Simulation summary

- hexagonal lanthanum oxide: PET-OMAD-S (machine-learned potential) (remark: doubtful: it relaxed to a cell whose proportions differ from the given one's by over 8%) volume per atom 16 Å^3/atom [experimental value: La2O3 (Ia-3): volume = 18.62 Å³/atom (diffraction)]
- tetragonal FeCoNi in I4mm, at 16 GPa: PBEsol net spin moment 1.6 μB/atom [experimental value: Fe0.3333Co0.3333Ni0.3333 (alloy, Fm-3m) at ambient pressure: saturation moment per atom = 1.7 μB (5 K, SQUID magnetometry)]